Simulation summary

Task: estimate the r²SCAN result for SnAu6Ti [C2/m] (biaxially strained by +2.25% in the (001) plane).
Answer: mean atomic volume 18.1 Å³ per atom

Q: What does rev-vdW-DF2 give for CuYP2Te6 [P-31c]?
A: The mean atomic volume is 30.0 Å³ per atom.

Q: What does r²SCAN give for HfBe2 [P6/mmm] (ε_[11-20] = +0.75%, uniaxial)?
A: The mean atomic volume is 13.1 Å³ per atom.

Task: estimate the PET-OMat-S (machine-learned potential) result for HfZrSi [I4/mmm].
Answer: mean atomic volume 19.4 Å³ per atom

Task: estimate the GGA-PBEsol result for NbZr3N [Pm-3m] (remark: doubtful: two programs disagree under PBEsol).
Answer: mean atomic volume 17.7 Å³ per atom

Task: estimate the HSEsol result for Ag2Cd2Pt [Cm].
Answer: mean atomic volume 17.3 Å³ per atom

Q: What does GFN1-xTB (tight binding) give for W3NbS7Se [P3m1] (external pressure of 1 GPa)?
A: The mean atomic volume is 16.8 Å³ per atom.

Task: estimate the GGA-PBEsol result for scheelite-type LuLiF4.
Answer: mean atomic volume 11.5 Å³ per atom

Q: What does SevenNet-0 (machine-learned potential) give for Sc4N [Cmce] (remark: doubtful: it relaxed to a cell whose proportions differ from the given one's by over 8%)?
A: The mean atomic volume is 19.4 Å³ per atom.

Task: estimate the HSE result for Ga4SbAs3 [Cm] (ε_[001] = +1.5%, uniaxial).
Answer: mean atomic volume 24.6 Å³ per atom

Q: What does PET-MAD-S 1.6 (machine-learned potential) give for Sr2Pd3CdBi4 [P-4m2]?
A: The mean atomic volume is 26.5 Å³ per atom.

Task: estimate the GGA-PBEsol result for FeMn3Ti4 [I4/mmm].
Answer: mean atomic volume 12.6 Å³ per atom

Q: What does r²SCAN give for Ga2Sc3In2N7 [I4mm]?
A: The mean atomic volume is 11.4 Å³ per atom.

Task: estimate the r²SCAN result for CaBSbO5 [P3121].
Answer: mean atomic volume 12.6 Å³ per atom

Task: estimate the GGA-PBEsol result for fct FePt (remark: not the ground state).
Answer: mean atomic volume 13.3 Å³ per atom
Experiment gives it a volume of 13.80 Å³/atom (diffraction).

Task: estimate the r2SCAN+D4 result for CH3SiNO [Pnma] (external pressure of 6 GPa).
Answer: mean atomic volume 9.4 Å³ per atom